| formula | space group | case | method | remark | result | experiment |
|---|---|---|---|---|---|---|
| NiIrRu2 | P2/m | - | PBEsol | - | shortest bond length from Ni to its first coordination sphere 2.619 Å; maximum distance from Ni to its first-shell neighbors 2.654 Å | - |
| AlIn2P3 | Cc | - | PBEsol | - | conduction-band effective mass 0.14 m₀ | - |
| RbAgO | I4/mmm | -1% biaxial strain in the (100) plane | PET-OMat-S (machine-learned potential) | - | V/N 25.2 Å³ per atom | unstrained RbAgO (I4/mmm): volume = 23.74 Å³/atom (diffraction) |
| GaBNP | P3m1 | at 10 GPa | PBE0@PBE | - | theoretical band gap 2.18 eV | - |
| GeHg2SnO5 | P3m1 | at 3 GPa | r2SCAN+D3(BJ) | - | volumetric strain -5.709 % | - |
| AlMnLa2O6 | P4/mmm | at 5 GPa | LDA | doubtful | spin polarisation near the Fermi level -8.69 %; largest local magnetic moment (spin contribution) 3.381 Bohr magnetons | - |
| Li3Fe3TeO8 | R-3m | +0.8% uniaxial strain along [0001] | PBEsol | - | largest local magnetic moment (spin contribution) 3.743 Bohr magnetons; energy difference ΔE with respect to the unstrained lattice 0.129 meV/atom; axial stress under uniaxial loading (tensile positive) 0.993 GPa | - |
| NbTaMo2 | Fm-3m | -2% biaxial strain in the (001) plane | PBEsol | - | mass density 12.17 g cm⁻³; average distance from each atom to its closest neighbor 2.744 Å; shortest bond length from Ta to its first coordination sphere 2.744 Å; maximum distance from Ta to its first-shell neighbors 2.744 Å; out-of-plane strain ε⊥ for the (001) orientation 1.702 % | - |